DFT results

HSE06@PBE run on Ge2SbAsTe5 [P3m1], +1.5% biaxial strain in the (0001) plane, other dimensions held finished: calculated minimum direct energy gap = 0.599 eV
LDA run on wurtzite CdS, (112̄0) in-plane biaxial strain of +1.2% finished: average volume per atom = 24.0 Å^3/atom; vs observed: unstrained CdS (P63mc): volume 25.12 Å³/atom (diffraction)
GGA-PBEsol run on ScGa2Y3N6 [C2/m] finished: K_0 = 182 GPa
PW91 run on BeY3PS4 [P-43m], -4.5% biaxial strain in the (001) plane finished: average volume per atom = 21.7 Å^3/atom
HSE06@PBE run on cubic Cs₃Sb finished: calculated minimum direct energy gap = 1.558 eV; vs observed: Cs3Sb (alloy, Fd-3m): band gap 1.6 eV (300 K)
GGA-PBEsol run on ordered CdIn₀.₅Ga₁.₅O₄ [R3̄m], (0001) in-plane biaxial strain of +1.2% finished: average volume per atom = 12.2 Å^3/atom
PBE0 run on ordered Sn₀.₅Si₀.₅C [P3m1], lattice parameters set to PbSiC₂ values finished: calculated minimum direct energy gap = 3.244 eV
r²SCAN run on PtCo₂NiSi₈ [C2/m] finished: average volume per atom = 13.3 Å^3/atom
r²SCAN run on ZrS2, sheet, -1.5% uniaxial strain along a shortest lattice vector finished: calculated minimum direct energy gap = 1.909 eV
PET-OMat-S (machine-learned potential) run on SrPd₂As₂ [I4/mmm], (001) in-plane biaxial strain of +1% finished: strain energy E_s = 1.290 meV/atom, average in-plane normal stress (+ tensile, − compressive) = 0.996 GPa
rigid-ion Morse (force field) run on ordered MgSn₀.₅Ge₀.₅O₃ [R3] finished: lowest ω_opt(Γ) (< 0 if imaginary) = 179.7 1/cm
GGA-PBEsol run on AuSbSSe [Amm2], under 1 GPa finished: cell parameter a = 3.801 Å, cell parameter along the b axis = 3.775 Å, c-axis length = 11.67 Å, ρ_calc = 8.520 g/cm³, nearest-neighbor distance averaged over all atoms = 2.629 Å, shortest Au–neighbor distance in the first coordination shell = 2.495 Å
r²SCAN run on K₂FeSi₂O₆ [C222₁] finished: highest spin moment of any atom = 3.580 μ_B
r²SCAN run on Ca₆MgTl [R3̄m], (0001) in-plane biaxial strain of +1.5% finished: out-of-plane strain ε_⊥ for the (0001) orientation = -0.310 %
HSE06@PBE run on LiAsSe₂ [Cc] finished: calculated energy gap = 1.20 eV; vs observed: band gap 1.06 eV (powder)
GGA-PBE run on 3R-CuAlO₂, (0001) in-plane biaxial strain of -0.8% finished: calculated minimum direct energy gap = 2.593 eV